First-principles data

hybrid DFT (HSE06) run on CrNiF6 (space group R-3), -2% biaxial strain in the (0001) plane finished: length of lattice vector a = 4.971 angstrom, c = 13.35 angstrom, volumetric mass density = 3.918 g/cm^3, average nearest-neighbor distance ⟨d_NN⟩ = 1.839 angstrom, shortest F–neighbor distance in the first coordination shell = 1.816 angstrom, largest F–ligand distance in the first coordination shell = 2.002 angstrom
r2SCAN+D3(BJ) run on C2N2S2Se (space group Pnma), at 1.5 GPa finished: length of lattice vector a = 9.440 angstrom, lattice parameter b = 12.55 angstrom, c = 4.159 angstrom, volumetric mass density = 2.631 g/cm^3, average nearest-neighbor distance ⟨d_NN⟩ = 1.460 angstrom, shortest N–neighbor distance in the first coordination shell = 1.163 angstrom [experiment: C2N2S2Se (Pnma): a = 9.89, b = 13.036, c = 4.423 Å (diffraction, on the paper's own axes)]
TPSS run on Pd2CuSn (space group Pmmm) (remark: doubtful: it includes the strain energy of another functional's geometry) finished: enthalpy of formation = -0.37 eV/atom
DFT-PBEsol run on NiAl3 (space group Pmmm), -2.4% biaxial strain in the (010) plane finished: mean density of states in a window of roughly ±0.2 eV centred on E_F = 0.409 states/eV per atom, average v_F = 7.277 10⁵ m/s, E_strain = 11.06 meV per atom, average in-plane stress (tensile positive) = -5.487 GPa
PBE0 run on PbCd3SeTe3 (space group R3m) finished: calculated E_g = 2.29 eV
DFT (LDA) run on Y2AlBN4 (space group P-6m2), on the lattice of In2AlBN4 finished: mean density of states in a window of roughly ±0.2 eV centred on E_F = 0.473 states/eV per atom
MACE-MPA-0 (machine-learned potential) run on Ga5Te6 (space group C2/m) finished: mean atomic volume = 26.6 Å³ per atom
hybrid DFT (HSE06) run on Y3NiZn2Al3 (space group P-62m) finished: calculated E_g = 0.00 eV
PET-MAD-S 1.6 (machine-learned potential) run on Ti3Mo4 (space group I4/mmm), -1.6% biaxial strain in the (001) plane finished: E_strain = 6.828 meV per atom, average in-plane stress (tensile positive) = -4.394 GPa
DD-PBE0 run on C6N12O16 (space group P21/c), at 2 GPa finished: calculated E_g = 5.53 eV
hybrid DFT (HSE06) run on BaGeBi2 (space group Cmcm) (remark: doubtful: it includes the strain energy of another functional's geometry) finished: enthalpy of formation = -0.36 eV/atom
PBEsol+D3(BJ) run on ordered Cs0.5K2.5P (space group P3m1), on the lattice of RbK5P2 finished: average electron effective mass = 0.18 m0
DFT-PBEsol run on Cu3Sn (space group P63/mmc), +1.2% biaxial strain in the (11-20) plane (remark: doubtful) finished: mean density of states in a window of roughly ±0.2 eV centred on E_F = 0.287 states/eV per atom
SevenNet-0+D3(BJ) (machine-learned potential) run on ZnIn2Se4 (zinc indium selenide) (space group R3m) finished: enthalpy of formation = -0.52 eV/atom
DFT (LDA) run on L21 ZrCo2Al (remark: doubtful) finished: mean atomic volume = 13.0 Å³ per atom
MACE-MPA-0 (machine-learned potential) run on Pd3Te8 (space group R-3) finished: minimum optical phonon frequency ω_min at the Γ point (imaginary modes negative) = 46.47 cm-1
GFN1-xTB (tight binding) run on B7N3P3As (space group Imm2), +0.8% uniaxial strain along [001] finished: mean atomic volume = 9.4 Å³ per atom
MACE-MPA-0+D3(BJ) (machine-learned potential) run on H4Hg2N2BrCl (space group Pmm2) finished: mean atomic volume = 16.3 Å³ per atom
DFT-PBEsol run on La2NP (space group P4/nmm) finished: minimum optical phonon frequency ω_min at the Γ point (imaginary modes negative) = -101.2 cm-1
DFT-PBEsol run on Gd3Co2Zn (space group P4/mmm), on the lattice of Lu3Co2Zn finished: mean density of states in a window of roughly ±0.2 eV centred on E_F = 0.698 states/eV per atom, spin polarisation near the Fermi level = 9.16 %, polycrystalline shear modulus in the Voigt-Reuss-Hill approximation = 36.26 GPa, Hill Young's modulus E_H = 98.18 GPa, elastic tensor component C11 = 163.7 GPa, elastic tensor component C12 = 93.90 GPa
SevenNet-0 (machine-learned potential) run on Cr7Pb (space group I4/mmm), on the lattice of Cr7Ga finished: elastic tensor component C11 = 304.2 GPa, elastic tensor component C12 = 231.2 GPa, elastic tensor component C13 = 202.3 GPa, elastic tensor component C33 = 110.3 GPa, elastic tensor component C44 = 44.01 GPa
DFT-PBEsol run on Sc3TiPd4 (space group I4/mmm), -2% biaxial strain in the (001) plane finished: mean atomic volume = 16.7 Å³ per atom
DFT-PBEsol run on CoFe5 (space group Amm2) (remark: doubtful) finished: mean density of states in a window of roughly ±0.2 eV centred on E_F = 1.161 states/eV per atom, spin polarisation near the Fermi level = 3.19 %, maximum spin magnetic moment on a single atom = 0.837 Bohr magnetons
DFT-PBEsol run on ordered Si1.5Ge0.5C (space group Cmc21), +1% uniaxial strain along [100] finished: hole effective mass m_h* harmonically averaged over directions = 0.638 m0, E_strain = 1.087 meV per atom, uniaxial tensile stress (negative in compression) = 2.908 GPa